orthorhombic FeB4 (space group Pnnm, no. 58), -2.4% isotropic strain within the (100) plane; DFT (PBEsol); a-axis length: 4.568 Å; unit-cell edge length b: 5.139 Å; lattice constant c: 2.918 Å; crystal density: 4.803 g cm⁻³; average nearest-neighbour interatomic distance: 1.740 Å; minimum distance from Fe to its nearest neighbors: 1.977 Å; vs measured: FeB4 (orthorhombic Pnnm): a = 4.579, b = 5.298, c = 2.999 Å (single crystal X-ray diffraction, on the paper's own axes)
tetragonal Ge4SeTe3 (space group P4/mmm, no. 123); MACE-MPA-0 (machine-learned potential); B0: 52 GPa
tetragonal Ta2VC3 (space group I4/mmm, no. 139); DFT-LDA; density of states within about 0.2 eV of the Fermi energy: 0.390 states/eV per atom
orthorhombic Cu3TaSe2S2 (space group Cmm2, no. 35); DFT (PBEsol); a-axis length: 7.673 Å; unit-cell edge length b: 7.935 Å; lattice constant c: 5.513 Å; crystal density: 5.874 g cm⁻³; average nearest-neighbour interatomic distance: 2.343 Å; minimum distance from Se to its nearest neighbors: 2.438 Å
trigonal Na11Ag3Fe2O9 (space group P3, no. 143); r2SCAN meta-GGA; net magnetic moment μ: 0.40 Bohr magnetons per atom
PbSnP2 (space group R3m); DFT-LDA (remark: doubtful: the gap is so narrow that the bands may be inverted); effective mass of electrons: 0.35 m0
tetragonal PbSe (space group I4/mmm, no. 139); rVV10; volume: 30.4 Å³ per atom; vs measured: PbSe (Fm-3m): volume 28.67 Å³/atom (298 K, diffraction)
NaSn2As2 (space group R-3m); rev-vdW-DF2; c-axis resistivity–mean free path product: 48.92 10⁻¹⁶ Ω m²
trigonal Al2GaSb2As (space group P3m1, no. 156); PBE+D3(BJ); formation energy per atom: -0.15 eV/atom
tetragonal NaBiS2 (space group P4/mmm, no. 123), P = 4 GPa; DFT-LDA; theoretical energy band gap: 0.00 eV; vs measured: NaBiS2 (alloy, Fm-3m): band gap 1.4 eV (nanostructure, optical absorption)
Au3Ag3Sn2 (space group Pm); DFT (PBEsol); a-axis length: 5.321 Å; unit-cell edge length b: 3.033 Å; lattice constant c: 9.326 Å; crystal density: 12.71 g cm⁻³; average nearest-neighbour interatomic distance: 2.867 Å; lattice angle β of the conventional cell: 90.22 deg
Sn2GeSeTe2 (space group P3m1), +3% shear strain between [1-100] and [0001]; DFT (PBE); average nearest-neighbour interatomic distance: 2.918 Å; minimum distance from Sn to its nearest neighbors: 2.866 Å; longest Sn–X distance (X = first-shell neighbor): 3.454 Å
nickeline (NiAs) (space group P63/mmc, no. 194), -1% isotropic strain within the (10-10) plane; PET-OMat-S (machine-learned potential); lowest q = 0 optical phonon frequency ν_opt (minus sign if imaginary): 120.8 cm⁻¹
trigonal Hg4SeTe3 (space group P3m1, no. 156); DFT (PBE); B0: 35 GPa
trigonal KAlMo2O8 (space group P-3m1, no. 164), P = 4.5 GPa; optB88-vdW; volume: 14.5 Å³ per atom
trigonal Ga3AlAs4 (space group P3m1, no. 156), +0.75% uniaxial strain parallel to [0001]; DFT (PBE); energy difference ΔE with respect to the unstrained lattice: 0.523 meV/atom; tension-positive uniaxial stress: 0.967 GPa